Simulation summary

Calculations on GdAlO₃ perovskite [Pnma] with r²SCAN, with HSE06's ε∞ yield a static k value of 19.1. Measurements on it find a static permittivity of 18 (perovskite, ceramic, at microwave frequency).
Calculations on alpha-SrTa₂O₆ with r2SCAN yield a static k value of 46.3. Measurements on SrTa2O6 (phase not stated) find a static permittivity of 110.
Calculations on LaSc(BO₃)₂ [R3̄] with r2SCAN yield a static k value of 17.1.
With r2SCAN, we obtain for GeO₂ [Cm] a static k value of 12.4. As measured, GeO2 (P42/mnm) has a static permittivity of 14.5 (single crystal, in the basal plane, infrared reflectance).